DFT results

DFT (PBEsol) run on CdMnTe₂ [R3m, rhombohedral] (remark: not the ground state) finished: maximum local spin moment = 4.259 μB
HSE06 hybrid DFT run on MnCd₃As₂I₂ [P3m1, trigonal], ferromagnetic finished: maximum local spin moment = 4.469 μB
PBEsol+U run on MnKRbF₄ [I4mm, tetragonal], (100) plane strained biaxially by +3% finished: maximum local spin moment = 4.685 μB
PBE+U run on Co₂BaF₈ [I4/mmm, tetragonal] finished: maximum local spin moment = 3.190 μB
DFT-LDA run on copper(I) chromite (CuCrO₂) [R3̄m, rhombohedral], in the unit cell of PdCrO₂ finished: maximum local spin moment = 2.738 μB [measured: unstrained CuCrO2 (R-3m): ordered moment = 2.8 μB (single crystal, for Cr, 5 K, neutron diffraction)]
DFT (PBE) run on MnCoLuO₄ [R3m, rhombohedral] finished: maximum local spin moment = 3.624 μB
DFT (PBEsol) run on Co₆PtMn [P4/mmm, tetragonal], applied [001]–[100] shear of +2.25% (remark: not the ground state) finished: maximum local spin moment = 2.354 μB, shearing stress = 3.204 GPa
r2SCAN meta-GGA run on FeNa₂Ge₂O₆ [Fdd2, orthorhombic] finished: maximum local spin moment = 3.580 μB